ReNbGe2Si2 (Cm), -0.5% biaxial strain in the (001) plane
functional: DFT-PBE
DOS near EF (about ±0.2 eV): 0.232 states/eV per atom

InGaAsSb (P3m1), -3.6% biaxial strain in the (0001) plane, other dimensions held
functional: DFT (LDA)
DOS near EF (about ±0.2 eV): 0.159 states/eV per atom
average vF: 3.606 10⁵ m/s

InNi2Sb (Pmn2_1), +3.6% shear strain between [001] and [010]
functional: DFT-PBEsol
remark: doubtful: the k-mesh, or the interpolation on it, may be too coarse
DOS near EF (about ±0.2 eV): 0.385 states/eV per atom

L21 Pd2MnSb
functional: PW91
DOS near EF (about ±0.2 eV): 0.380 states/eV per atom
average vF: 6.005 10⁵ m/s
spin polarization near the Fermi level: -12.62 %
largest single-site spin moment (m_max): 4.078 μB
expt.: ordered moment 4.4 μB (for Mn, magnetic and neutron diffraction study)

Fe2Li2PAs (P4mm), +3% biaxial strain in the (110) plane, other dimensions held
functional: DFT-PBE
DOS near EF (about ±0.2 eV): 0.557 states/eV per atom

face-centered cubic Ni
functional: DFT (LDA)
DOS near EF (about ±0.2 eV): 1.677 states/eV per atom
average vF: 2.808 10⁵ m/s
spin polarization near the Fermi level: -76.73 %
GH: 110.2 GPa
Hill Young's modulus EH: 288.4 GPa
elastic tensor component C11: 340.6 GPa
expt.: shear modulus 77 GPa (annealed), Young's modulus 199.5 GPa (soft), C11 246.5 GPa (cubic, single crystal, 298 K)

ScInAl2As4 (P4/mmm)
functional: LAK
DOS near EF (about ±0.2 eV): 0.271 states/eV per atom

ZnPtTi2 (P4/mmm)
functional: DFT-PBEsol
DOS near EF (about ±0.2 eV): 0.985 states/eV per atom
average vF: 2.918 10⁵ m/s

Y2TeSe (R-3m)
functional: DFT-PBE
DOS near EF (about ±0.2 eV): 0.432 states/eV per atom

zinc-blende MnN, -1% biaxial strain in the (110) plane
functional: DFT-PBEsol
remark: doubtful
DOS near EF (about ±0.2 eV): 0.579 states/eV per atom

SnAl3 (Cmmm)
functional: DFT-PBEsol
DOS near EF (about ±0.2 eV): 0.458 states/eV per atom
GH: 10.54 GPa
Hill Young's modulus EH: 29.98 GPa
Hill-averaged Poisson ratio: 0.423
speed of sound (longitudinal, polycrystalline): 4.273 km/s
polycrystalline transverse sound velocity: 1.561 km/s

MoTiC (P3m1), +1% uniaxial strain along [0001]
functional: DFT-PBEsol
DOS near EF (about ±0.2 eV): 0.612 states/eV per atom
average vF: 1.996 10⁵ m/s
energy relative to the unstrained structure: 1.249 meV per atom
uniaxial stress (+ tensile, − compressive): 3.650 GPa

Pd6FeMn (Fm-3m)
functional: DFT-r2SCAN
DOS near EF (about ±0.2 eV): 0.622 states/eV per atom
largest single-site spin moment (m_max): 4.096 μB

NbTaB2 (R-3m), on the lattice of TaNbC2
functional: WC
DOS near EF (about ±0.2 eV): 0.188 states/eV per atom
average vF: 6.472 10⁵ m/s

Nb2HfCN2 (P-3m1)
functional: DFT-r2SCAN
DOS near EF (about ±0.2 eV): 0.345 states/eV per atom

Ni6CoMn (P4/mmm)
functional: WC
DOS near EF (about ±0.2 eV): 1.141 states/eV per atom
spin polarization near the Fermi level: -65.94 %
largest single-site spin moment (m_max): 3.283 μB

PdFe2Ru (P4/mmm)
functional: DFT-PBE
remark: not the ground state
DOS near EF (about ±0.2 eV): 1.533 states/eV per atom
spin polarization near the Fermi level: -30.49 %
largest single-site spin moment (m_max): 2.989 μB

Ni2PtCoFe4 (P4mm)
functional: DFT (LDA)
DOS near EF (about ±0.2 eV): 1.178 states/eV per atom
spin polarization near the Fermi level: -74.04 %
largest single-site spin moment (m_max): 2.786 μB

Cu3IrW2Ti2 (I4mm)
functional: DFT-r2SCAN
DOS near EF (about ±0.2 eV): 0.682 states/eV per atom

L12 Pt3Sn (Pm-3m)
functional: DFT-PBEsol
DOS near EF (about ±0.2 eV): 0.293 states/eV per atom
average vF: 3.114 10⁵ m/s

MoTiN2 (P6_3/mmc), -1% biaxial strain in the (0001) plane
functional: DFT-PBEsol
DOS near EF (about ±0.2 eV): 0.576 states/eV per atom
energy relative to the unstrained structure: 4.553 meV per atom
average in-plane normal stress (+ tensile, − compressive): -7.347 GPa

Cu (Fm-3m)
functional: DFT (LDA)
DOS near EF (about ±0.2 eV): 0.304 states/eV per atom
average vF: 10.85 10⁵ m/s

Al4Sr (I4/mmm), +1.5% uniaxial strain along [001]
functional: DFT-PBE
remark: doubtful
DOS near EF (about ±0.2 eV): 0.250 states/eV per atom

Pd2BC2 (I4/mmm)
functional: DFT-PBEsol
DOS near EF (about ±0.2 eV): 0.368 states/eV per atom

Ir4ScGd (F-43m)
functional: DFT-PBEsol
DOS near EF (about ±0.2 eV): 0.642 states/eV per atom
spin polarization near the Fermi level: 2.79 %
largest single-site spin moment (m_max): 6.796 μB

PbTa3C2Ge2 (Cmm2)
functional: DFT-PBEsol
DOS near EF (about ±0.2 eV): 0.619 states/eV per atom

Au2Ti (I4/mmm)
functional: DFT-r2SCAN
DOS near EF (about ±0.2 eV): 0.458 states/eV per atom
average vF: 3.274 10⁵ m/s
spin polarization near the Fermi level: 44.26 %
largest single-site spin moment (m_max): 0.438 μB

Ni3PtGeSi3 (Pm)
functional: DFT-PBE
DOS near EF (about ±0.2 eV): 0.283 states/eV per atom

NbMoS3Se (P3m1), at 1.5 GPa
functional: DFT-r2SCAN
DOS near EF (about ±0.2 eV): 0.437 states/eV per atom

monoclinic Cr3Te4, -1% biaxial strain in the (010) plane
functional: DFT-PBE
DOS near EF (about ±0.2 eV): 0.352 states/eV per atom
spin polarization near the Fermi level: 83.30 %
largest single-site spin moment (m_max): 3.349 μB
energy relative to the unstrained structure: 1.372 meV per atom
average in-plane normal stress (+ tensile, − compressive): -0.866 GPa
expt.: unstrained Cr3Te4 (monoclinic, C2/m): ordered moment 2.68 μB (single crystal, for Cr, 3 K, field-dependent magnetization M(H))

PbSiGe2 (P-4m2), +2.4% uniaxial strain along [100]
functional: DFT-PBE
remark: doubtful
DOS near EF (about ±0.2 eV): 0.094 states/eV per atom

Pt3Pd3GeSi2 (Amm2), +2.4% biaxial strain in the (001) plane
functional: rSCAN
DOS near EF (about ±0.2 eV): 0.202 states/eV per atom
energy relative to the unstrained structure: 5.747 meV per atom
average in-plane normal stress (+ tensile, − compressive): 2.004 GPa